DFT results

We ran HSEsol on SbI3Cl6 in Pmmn and found that its V/N is 49.1 Å³ per atom.
When MnGeIrO$_{6}$ in P$\bar{4}$2$_{1}$m is calculated with r²SCAN, the V/N is 9.8 Å³ per atom.
When TcO(SeO$_{3}$)·H$_{2}$O in P2$_{1}$ is calculated with r²SCAN, the V/N is 11.6 Å³ per atom.
We ran r²SCAN+U on Sr$_{2}$MnCrO$_{6}$ in Fm$\bar{3}$m and found that its V/N is 11.1 Å³ per atom.
When NiMn$_{2}$VO$_{6}$ in P1 is calculated with r²SCAN+rVV10, the V/N is 9.7 Å³ per atom.
When CeCo₂Ni₂Si in Cmmm is calculated with r²SCAN, the V/N is 13.3 Å³ per atom.
We ran GGA-PBE on Y$_{3}$Co$_{4}$B$_{4}$N$_{3}$ in I4/mmm and found that its V/N is 10.9 Å³ per atom.
In experiments on CsHgF3 (Pm-3m), the volume is 19.09 Å³/atom (diffraction). We ran r²SCAN on CsHgF3 in P4/mmm and found that its V/N is 19.4 Å³ per atom.
When KMg$_{4}$Sb$_{3}$ in R$\bar{3}$m is calculated with GGA-PBE, the V/N is 31.1 Å³ per atom.
When MgPdHg$_{2}$Bi$_{2}$ in F222 is calculated with GGA-PBE, the V/N is 24.4 Å³ per atom.
When tetragonal double perovskite barium holmium tantalate is calculated with HSE, the V/N is 14.9 Å³ per atom.
We ran r²SCAN on NaCuF$_{4}$ in Cmc2$_{1}$ and found that its V/N is 12.3 Å³ per atom.